[HSE06] SrSiN2 (space group P2_1/c): calculated minimum direct energy gap = 4.33 eV, calculated SOC-corrected band gap = 4.19 eV, mass per unit volume = 4.34 g/cc, energy above the convex hull of competing phases = -86 meV per atom [expt.: band gap 4.2 eV (powder, diffuse reflectance)]
[HSEsol] Rb2NaCeF6 (space group Fm-3m): calculated minimum direct energy gap = 3.40 eV, mass per unit volume = 4.06 g/cc, energy above the convex hull of competing phases = 47 meV per atom
[HSE06] Lu3Ga5O12 (space group Ia-3d): calculated minimum direct energy gap = 5.21 eV, calculated SOC-corrected band gap = 5.19 eV [expt.: optical gap 5.53 eV (295 K, absorption onset)]
[HSE06] Ca12IrV7O32 (space group P1): calculated minimum direct energy gap = 2.78 eV
[HSE06] cubic antiperovskite K3OI: calculated minimum direct energy gap = 2.37 eV
[HSE06] CaSe2O6 (space group P2_1/c): calculated minimum direct energy gap = 5.40 eV, mass per unit volume = 3.14 g/cc, energy above the convex hull of competing phases = 34 meV per atom
[HSE06] Y2(CN2)3 (space group R-3c): calculated minimum direct energy gap = 5.34 eV, mass per unit volume = 2.77 g/cc, energy above the convex hull of competing phases = -177 meV per atom
[HSE06] In6TeO12 (space group R-3): calculated minimum direct energy gap = 2.99 eV, mass per unit volume = 7.19 g/cc
[HSE06+D3] CdBeS2 (space group I-42d): calculated minimum direct energy gap = 3.68 eV, calculated SOC-corrected band gap = 3.67 eV, mass per unit volume = 4.22 g/cc, energy above the convex hull of competing phases = 31 meV per atom
[HSE06] Ag2CdSiO4 (space group I-4): calculated minimum direct energy gap = 2.19 eV, calculated SOC-corrected band gap = 1.23 eV, mass per unit volume = 6.44 g/cc, energy above the convex hull of competing phases = 78 meV per atom
[HSE06] Y3GeO7 (space group C222_1): calculated minimum direct energy gap = 1.64 eV
[HSE06] Rb2CuTaS4 (space group Fddd): calculated minimum direct energy gap = 3.60 eV